{"formula": "LuAlB2O6", "sg": "R-3", "xc": "MACE-MPA-0 (machine-learned potential)", "V/N [A^3/atom]": 9.5}
{"formula": "NiAs-type MgTe", "sg": "P63/mmc, no. 194", "case": "+1% uniaxial strain along [1-100]", "xc": "DFT (r2SCAN)", "calculated bandgap [eV]": 1.34, "experiment": "unstrained MgTe (F-43m): band gap 3.5 eV (quoted in the Experimental column of Table 1)"}
{"formula": "MoF6", "sg": "P-31m, no. 162", "case": "at 2 GPa", "xc": "HSE06+D3", "remark": "doubtful: two programs disagree under rev-vdW-DF2", "length of lattice vector a [angstrom]": 4.844, "c-axis lattice parameter [angstrom]": 4.564, "ΔV/V0 [%]": -13.06}
{"formula": "TaC", "sg": "Cmcm, no. 63", "xc": "PET-MAD-S 1.6 (machine-learned potential)", "formation enthalpy [eV atom⁻¹]": -0.34, "experiment": "TaC (Fm-3m): formation enthalpy -34 kcal/mol (298 K)"}
{"formula": "ScGe2BiSe5", "sg": "R3m, no. 160", "xc": "r²SCAN+rVV10", "density [g/cm3]": 5.763, "average distance from each atom to its closest neighbor [angstrom]": 2.683, "length of lattice vector a [angstrom]": 3.912, "c-axis lattice parameter [angstrom]": 51.78}
{"formula": "FeSc2Mg", "sg": "P4/mmm, no. 123", "case": "-1% biaxial strain in the (001) plane", "xc": "AM05", "V/N [A^3/atom]": 18.8}
{"formula": "C26H18N4Ni", "sg": "Cmc21, no. 36", "case": "at 6 GPa", "xc": "r²SCAN+rVV10", "length of lattice vector a [angstrom]": 19.83, "b [angstrom]": 12.20, "c-axis lattice parameter [angstrom]": 6.043, "density [g/cm3]": 2.023, "average distance from each atom to its closest neighbor [angstrom]": 1.165, "distance from carbon to the closest atom in its first coordination shell [angstrom]": 1.078, "experiment": "C26H18N4Ni (Cmc21): a = 20.428, b = 12.905, c = 6.973 Å (150 K, diffraction, on the paper's own axes)"}
{"formula": "Sn3Ag2Ni2", "sg": "Amm2, no. 38", "xc": "DFT (PBEsol)", "V/N [A^3/atom]": 18.6}
{"formula": "Cu2Co5Cr", "sg": "I4/mmm, no. 139", "xc": "BEEF-vdW", "remark": "doubtful", "near-Fermi-level density of states (DOS, window half-width ≈ 0.2 eV) [states/eV per atom]": 1.245, "spin polarization around the Fermi energy [%]": -62.51, "maximum spin magnetic moment on a single atom [μB]": 2.048}
{"formula": "ordered In0.5Ga0.5P", "sg": "P3m1, no. 156", "case": "-1.5% biaxial strain in the (0001) plane", "xc": "GFN1-xTB (tight binding)", "V/N [A^3/atom]": 23.6}
{"formula": "Zn2Cd4MgTe7", "sg": "Imm2, no. 44", "case": "-1% uniaxial strain along [100]", "xc": "DFT (r2SCAN)", "length of lattice vector a [angstrom]": 4.478, "b [angstrom]": 4.527, "c-axis lattice parameter [angstrom]": 45.45, "density [g/cm3]": 5.399, "average distance from each atom to its closest neighbor [angstrom]": 2.754, "distance from zinc to the closest atom in its first coordination shell [angstrom]": 2.674}
{"formula": "TeAsBr", "sg": "C2/m", "xc": "r²SCAN+rVV10", "V/N [A^3/atom]": 28.6}
{"formula": "ZrCaSO6", "sg": "P312, no. 149", "xc": "PET-OMat-S (machine-learned potential)", "bulk modulus B [GPa]": 107}
{"formula": "Mg3ZnO4", "sg": "Cmmm", "case": "on the lattice of Mg3MnO4", "xc": "hybrid DFT (HSE06)", "electron band mass [m_e]": 0.32}
{"formula": "CoAuSn2", "sg": "P-3m1", "xc": "PET-OMat-S (machine-learned potential)", "stiffness matrix element C44 [GPa]": 47.58, "polycrystalline Poisson's ratio ν (Hill average)": 0.325, "polycrystalline longitudinal sound velocity [km/s]": 3.736, "speed of sound (shear waves, polycrystal) [km/s]": 1.901, "θD from elastic constants [K]": 234.2}
{"formula": "W2MoSe6", "sg": "P-6m2", "case": "at 2 GPa", "xc": "mTASK", "calculated bandgap [eV]": 1.26}
{"formula": "CSe2", "sg": "P42/mnm, no. 136", "case": "at 4 GPa", "xc": "rVV10", "V/N [A^3/atom]": 23.1}
{"formula": "FeSCl", "sg": "C2/m, no. 12", "xc": "hybrid DFT (HSE06)", "remark": "doubtful: a missing or small moment may come from starting with too little spin, or none", "magnetic moment [μ_B/atom]": 0.33}
{"formula": "Mn4C3O", "sg": "R-3m, no. 166", "xc": "MACE-MPA-0 (machine-learned potential)", "lowest ω_opt(Γ) (< 0 if imaginary) [1/cm]": 60.35}
{"formula": "AuAgMg2Se4", "sg": "Cmmm, no. 65", "xc": "MACE-MPA-0 (machine-learned potential)", "Hill-averaged shear modulus GH [GPa]": 15.02, "Young's modulus (Voigt–Reuss–Hill average) [GPa]": 41.04, "polycrystalline Poisson's ratio ν (Hill average)": 0.366, "polycrystalline longitudinal sound velocity [km/s]": 3.528, "speed of sound (shear waves, polycrystal) [km/s]": 1.621, "θD from elastic constants [K]": 187.7}
{"formula": "Ti3Al4C6", "sg": "R-3m, no. 166", "case": "on the lattice of Al4Zr3C6", "xc": "DFT (r2SCAN)", "near-Fermi-level density of states (DOS, window half-width ≈ 0.4 eV) [states/eV per atom]": 0.171}
{"formula": "ordered Ga2S2Se0.5Te0.5", "sg": "C2/m, no. 12", "xc": "DFT (PBEsol)", "V/N [A^3/atom]": 19.1}
{"formula": "RuBaF6", "sg": "R-3m, no. 166", "xc": "vdW-DF", "maximum spin magnetic moment on a single atom [μB]": 1.463}
{"formula": "C2HgN2Se2", "sg": "P21/c, no. 14", "xc": "r²SCAN+D4", "calculated minimum direct band gap [eV]": 2.634}